compound  space group  system  theory  result  measured
defect chalcopyrite ZnGa₂Se₄  No. 82  structure from r2SCAN relaxation  r2SCAN0  calculated direct band gap 3.46 eV  band gap = 2.47 eV (powder, 295 K, diffuse reflectance)
1T-SnSe₂  No. 164  -  PBE0  formation energy from the elements -0.40 eV/atom  formation enthalpy = -124.7 kJ/mol (298 K)